According to DFT-HSE06, Ga₂SiSe (I4̄2d) has a calculated band-gap energy of 1.75 eV. According to DFT-r2SCAN, Ga₄PAsSb₂ (Pmm2) (+0.75% uniaxial deformation along [010]) has a softest optical mode frequency at q = 0 (negative if unstable) of 59.30 cm-1. According to DFT-HSE06, RbTlCuAuI₄ (C2) (remark: without LO-TO splitting) has a highest Γ-point phonon frequency of 242 cm-1. According to PET-MAD-S 1.6 (machine-learned potential), α-NaFeO2-type SrHfN₂ (R3̄m) (remark: without LO-TO splitting) has a highest Γ-point phonon frequency of 621 cm-1. At the PET-OMat-S (machine-learned potential) level, LaCu2Al3 (P6/mmm) shows a V/N of 17.8 A^3/atom. Experiment gives unstrained MnPt3 (Pm-3m) an ordered moment of 3.6 μB (for Mn). According to WC, Cu3Au-type MnPt₃ (+1.6% (110) biaxial strain, out-of-plane dimension fixed) has a DOS near EF (about ±0.2 eV) of 0.838 states/eV per atom, a mean Fermi velocity ⟨vF⟩ of 4.001 10⁵ m/s, a spin polarization P close to the Fermi level of 21.74 % and a max. atomic spin moment ms of 3.841 μB. According to DFT (LDA), ZrNbMo (P3m1) has a calculated band-gap energy of 0.00 eV. At the DFT-HSE06 level, Ti₃Cu₄ (I4/mmm) (-1% equibiaxial strain in (001)) shows a net magnetization of 0.09 μ_B/atom. At the r2SCAN+rVV10 level, Sb₂S₂Se (R3̄m) shows a V/N of 25.3 A^3/atom. According to DFT-PBEsol, In3AlAs2Bi2 (P3m1) (on the lattice of In3AlAs2Sb2) has a DOS near EF (about ±0.2 eV) of 0.146 states/eV per atom. At the DFT-r2SCAN level, MgCd₃S₄ (R3m) shows a density of 4.115 g cm⁻³, a nearest-neighbor distance averaged over all atoms of 2.508 Å, a lattice parameter a of 4.119 Å, a c-axis length of 40.35 Å and a S-site bond length averaged over the 4 nearest neighbours of 2.523 Å. At the DFT-HSE06 level, MgAs2O6 (P-31m) (-1.6% uniaxial strain along [11-20]) shows a V/N of 9.9 A^3/atom. At the DFT-HSE06 level, Ta₂VCo₂Mo (C2/m) shows a V/N of 14.0 A^3/atom. At the DFT (LDA) level, MgY₂Rh₂ (Immm) (pressurized to 1.5 GPa) shows a DOS near EF (about ±0.2 eV) of 0.528 states/eV per atom. According to WC, Na₂InAlSe₄ (I4̄) (remark: doubtful: it relaxed to a cell whose proportions differ from the given one's by over 8%) has a softest optical mode frequency at q = 0 (negative if unstable) of 52.34 cm-1. According to r2SCAN+D3(BJ)-ATM, Li3H3I2ClBr3 (Cm) (+0.5% biaxial strain in the (001) plane) has an average high-frequency dielectric constant of 2.797 and a mean long-wavelength refractive index of 1.673. According to PBEsol+DMFT, VPd (Pmma) (-0.75% uniaxial deformation along [100]) has a largest paramagnetic-state d-shell local moment at long times of 0.769 μB, a largest instantaneous d-shell magnetic moment of 2.111 μB and a ratio of the quasiparticle effective mass to the band mass of 1.701. At the MACE-MPA-0+D3(BJ) (machine-learned potential) level, LaPtI (P3̄m1) shows a V/N of 32.0 A^3/atom. According to DFT-HSE06, Cu₂TiP₂ (P3̄m1) has a calculated band-gap energy of 0.00 eV. At the DFT-PBEsol level, KIrS₂ (P6₃/mmc) shows a V/N of 19.5 A^3/atom. At the DFT-HSE06 level, AlPS2Se2 (C2) (remark: doubtful) shows a harmonic mean of the directional hole effective masses of 1.193 m_e. At the DFT-HSE06 level, SrZn2GaSi (I4mm) (+2.4% uniaxial strain along [100]) shows a DOS near EF (about ±0.2 eV) of 0.209 states/eV per atom, a strain energy per atom of 3.963 meV per atom and a uniaxial stress (tension positive) of 2.571 GPa. According to DFT-r2SCAN, Ti₂ZrZn₃ (P4/mmm) (lattice parameters set to Ti₂NbZn₃ values) (remark: doubtful) has a bulk resistivity at room temperature of 22.7 uOhm cm. According to MACE-MPA-0 (machine-learned potential), SrMgS₂O₈ (R3̄) (+3% (0001) biaxial strain, out-of-plane dimension fixed) (remark: without LO-TO splitting) has a highest Γ-point phonon frequency of 1096 cm-1.